{"compound": "ellisite (Tl3AsS3)", "space_group": "#160", "method": "DFT-r2SCAN", "volume [Å³ per atom]": 28, "lab value": "volume 26.41 Å³/atom (diffraction)"}
{"compound": "HfGe", "space_group": "Fm-3m", "method": "DFT-PBE", "bulk modulus [GPa]": 115}
{"compound": "eta-Cu2In", "method": "DFT-PBE", "formation energy [eV per atom]": 0.1, "lab value": "formation enthalpy -24 kJ/mol (η)"}
{"compound": "Al3PAsSb", "space_group": "#44", "system": "keeping the Ga3PAsSb lattice", "method": "DFT-PBE", "hole mass (harmonic mean over directions) [m_e]": 0.235, "shear modulus (Hill average) [GPa]": 37.10, "Young's modulus (Hill average) [GPa]": 93.27, "Poisson's ratio (Hill average)": 0.257, "longitudinal speed of sound in a polycrystal [km/s]": 5.726}
{"compound": "MgLaScO4", "space_group": "#107", "method": "DFT-r2SCAN", "volume [Å³ per atom]": 12}
{"compound": "GeSiCSn", "space_group": "#25", "system": "under 4.5 GPa pressure", "method": "DFT-PBEsol", "lattice constant a [Å]": 3.190, "lattice constant b [Å]": 3.923, "lattice constant c [Å]": 5.454, "density [g/cm³]": 5.631, "mean distance to the nearest neighbour [Å]": 2.085, "shortest distance from C to its first shell of neighbours [Å]": 1.883}
{"compound": "TaNbO5", "space_group": "#1", "system": "ordering with P1 symmetry, 33% of pairs unlike", "method": "DFT-PBE", "remark": "doubtful: it includes the strain energy of another functional's geometry", "energy relative to the Pm order [meV/atom]": 0.673}
{"compound": "MgO", "space_group": "Fm-3m", "method": "DFT-r2SCAN", "hole mass (harmonic mean over directions) [m_e]": 0.895}
{"compound": "CrVO3", "space_group": "#161", "method": "DFT-r2SCAN", "magnetic moment [μB per atom]": 0.2}
{"compound": "indium monotelluride-II", "system": "under 4 GPa pressure", "method": "DFT-PBEsol", "remark": "without LO-TO splitting", "highest zone-center phonon [cm⁻¹]": 110}
{"compound": "Ba3Mn2WO9", "space_group": "#194", "method": "PBE+U", "largest spin moment on one atom [μB]": 4.060}
{"compound": "BiSb5Se2Te7", "system": "free-standing 2D crystal", "method": "DFT-r2SCAN", "hole mass (harmonic mean over directions) [m_e]": 0.442}
{"compound": "HfGeO4", "space_group": "I41/a", "system": "-0.5% uniaxial strain along [100]", "method": "DFT-PBE", "remark": "doubtful", "electron effective mass [electron masses]": 0.73}
{"compound": "Pb2TiVSe6", "space_group": "Pmm2", "method": "DFT (LDA)", "density [g/cm³]": 6.649, "mean distance to the nearest neighbour [Å]": 2.461, "lattice constant a [Å]": 4.834, "lattice constant b [Å]": 9.591, "lattice constant c [Å]": 5.317, "mean distance from the Se site to its 2 nearest neighbours [Å]": 2.553}
{"compound": "zinc", "space_group": "#191", "method": "DFT-PBEsol", "density of states within about 0.2 eV of the Fermi level [states/eV per atom]": 0.308}
{"compound": "PbSi3O8", "space_group": "#71", "method": "SevenNet-0 (machine-learned potential)", "volume [Å³ per atom]": 10}
{"compound": "AgCuIn2Se2S2", "space_group": "#81", "system": "biaxial ε_∥ = -1.6%, (100) plane", "method": "DFT-PBE", "lattice constant c [Å]": 11.55, "density [g/cm³]": 5.187, "mean distance to the nearest neighbour [Å]": 2.450, "shortest distance from Se to its first shell of neighbours [Å]": 2.467, "longest distance from Se to its first shell of neighbours [Å]": 2.635, "strain normal to the (100) plane [%]": 2.178}
{"compound": "K4SnS4", "space_group": "#215", "method": "DFT-r2SCAN", "remark": "doubtful: it includes the strain energy of another functional's geometry", "formation energy [eV per atom]": -1.2}
{"compound": "MoSnSe4", "system": "free-standing 2D crystal", "method": "DFT-PBEsol", "density of states within about 0.2 eV of the Fermi level [states/eV per atom]": 0.552}
{"compound": "Ca2TiRuO6", "space_group": "#87", "system": "keeping the Sr2TiRuO6 lattice", "method": "DFT-HSE06", "magnetic moment [μB per atom]": 0.2}
{"compound": "HfSnS2Se2", "system": "free-standing 2D crystal, under an in-plane biaxial strain of +6%", "method": "DFT-PBE", "remark": "doubtful", "work function [eV]": 6.3}
{"compound": "Na6CO", "space_group": "#187", "method": "MACE-MPA-0 (machine-learned potential)", "remark": "without LO-TO splitting", "highest zone-center phonon [cm⁻¹]": 299}
{"compound": "CdSiSb2", "space_group": "#156", "method": "PET-MAD-S 1.6 (machine-learned potential)", "lowest optical phonon at the zone centre (negative if imaginary) [cm⁻¹]": 36.88}
{"compound": "Pb2SnTiO6", "space_group": "#123", "method": "DFT-PBEsol", "volume [Å³ per atom]": 13}